Formula & Space group & Case & Method & Remark & Calculated direct band gap [eV] & lab value \\
\hline
aluminium chloride & C2/m, monoclinic & -1.2% biaxial strain in the (001) plane & HSE06@PBE & - & 6.672 & - \\
GaLiBa2O4 & P4/mmm, tetragonal & - & HSE06@PBE & - & 3.290 & - \\
CuPt-ordered InAlP2 & R3m & - & HSE06@PBE & - & 2.394 & In0.5Al0.5P (zincblende random alloy, F-43m): smallest direct gap 2.6 eV (film, low-temperature optical absorption) \\
SnGe2SiO8 & C2 & - & HSE06@PBE & - & 4.755 & - \\
MgZnSe2 & Pmn21 & - & HSE06@PBE & - & 2.913 & - \\
GaSBr & Pmmn & -2.4% uniaxial strain along [010] & HSE06@PBE & - & 2.158 & - \\
Al2InP2As & P3m1, trigonal & - & HSEsol & - & 1.661 & - \\
ordered Hf0.25Ti0.75O2 & C2/m, monoclinic & -2% biaxial strain in the (100) plane & GFN1-xTB (tight binding) & - & 1.402 & - \\
Sr2ZrTiO6 & P4/mmm & - & GGA-PBEsol & - & 2.473 & - \\
cubic boron arsenide & - & +1.12% shear strain between [001] and [110] & DFT-LDA & - & 3.118 & unstrained BAs (F-43m): smallest direct gap 4.12 eV (298 K, ellipsometry) \\
Zn3SSeTe & P3m1, trigonal & -1.5% biaxial strain in the (0001) plane, other dimensions held & GGA-PBEsol & - & 0.337 & - \\
ordered GeS1.5Se0.5 & - & 2D slab, on the lattice of Sn2S3Se & HSEsol & - & 1.387 & - \\
calcium plumbate & Pbam, orthorhombic & - & DFT-LDA & - & 1.711 & - \\
B2 cesium iodide & - & - & PBE0@PBE & - & 5.563 & band gap 6.2 eV \\
zirconium tetrachloride & P2/c, monoclinic & at 1.5 GPa & HSE & - & 4.617 & - \\
ordered Hf0.5Zr0.5S2 & - & 2D slab, +0.75% biaxial strain in its plane & HSE & - & 2.063 & - \\
GaIn2Cu3O6 & C2/m, monoclinic & - & r²SCAN & - & 1.442 & - \\
ordered Ga0.8Al0.2As & Imm2, orthorhombic & +2.25% uniaxial strain along [010] & DFT-LDA & - & 0.511 & Ga0.8Al0.2As (alloy, F-43m): band gap 1.76 eV (film, low temperature, -400 mV bias, photocurrent onset) \\
LiNaAsPN4 & I-4, tetragonal & -1.5% uniaxial strain along [001] & GGA-PBEsol & - & 4.368 & - \\
LaRbS2 & R-3m, rhombohedral & +2.4% biaxial strain in the (10-10) plane & GGA-PBEsol & - & 2.706 & - \\
HfSi2GeO8 & P-1, triclinic & - & LDA+U & - & 2.561 & - \\
ordered SnS0.5Te0.25Se0.25 & Pm, monoclinic & at 6 GPa & GGA-PBEsol & doubtful: the gap is so narrow that the bands may be crossed or inverted & 0.412 & - \\
ordered Ba0.5Sr0.5ZrO3 & Cmcm, orthorhombic & +0.8% biaxial strain in the (001) plane & HSE06@PBE & - & 5.286 & - \\
rhombohedral TaBiBa2O6 & - & -2% biaxial strain in the (0001) plane & GW (G0W0@PBE) & - & 3.557 & TaBiBa2O6 (R-3): band gap 3.2 eV (film, 40 nm, optical absorption) \\